{"formula": "PS2ScTe2", "sg": "C2, no. 5", "xc": "PBE+D3(BJ)", "volume [Å³ per atom]": 26.7}
{"formula": "H6LiNaSi", "sg": "F-43m, no. 216", "xc": "r2SCAN", "volume [Å³ per atom]": 9.5}
{"formula": "Re2Ta", "sg": "I4/mmm, no. 139", "xc": "PET-OMat-S (machine-learned potential)", "lowest optical phonon at the zone centre (negative if imaginary) [cm⁻¹]": 103.2}
{"formula": "MoSe2 (molybdenum(IV) selenide)", "case": "2D sheet, cell parameters taken from MoS2", "xc": "PBE", "theoretical band gap [eV]": 1.37}
{"formula": "Ag5In3Sb4", "sg": "Pmm2, no. 25", "xc": "MACE-MPA-0 (machine-learned potential)", "volume [Å³ per atom]": 24.4}
{"formula": "HfO2", "sg": "Pa-3", "xc": "HSE06", "theoretical band gap [eV]": 5.56, "measured": "HfO2 (P21/c): band gap = 5.9 eV"}
{"formula": "Cd2SSe", "sg": "P3m1", "case": "P3m1 order with 25% unlike pairs", "xc": "PBE0@PBE", "theoretical band gap [eV]": 2.28}
{"formula": "HfZrNb4N6", "sg": "C2/m", "xc": "PW91", "density of states within about 0.4 eV of the Fermi level [states/eV per atom]": 0.347}
{"formula": "Si2TiV", "sg": "Cmmm, no. 65", "xc": "PET-MAD-S 1.6 (machine-learned potential)", "lowest optical phonon at the zone centre (negative if imaginary) [cm⁻¹]": 106.5}
{"formula": "Hf2Si4TaZr", "sg": "Pmm2, no. 25", "xc": "PBEsol", "density of states within about 0.2 eV of the Fermi level [states/eV per atom]": 0.447}
{"formula": "BeHg3O4", "sg": "I-42m", "xc": "PBEsol", "theoretical band gap [eV]": 0.00}
{"formula": "AlInO6ScY", "sg": "R3, no. 146", "xc": "PBE", "density [g/cm³]": 4.685, "mean distance to the nearest neighbour [Å]": 2.027, "lattice constant a [Å]": 5.436, "lattice constant c [Å]": 15.44, "mean distance from the Y site to its 6 nearest neighbours [Å]": 2.264}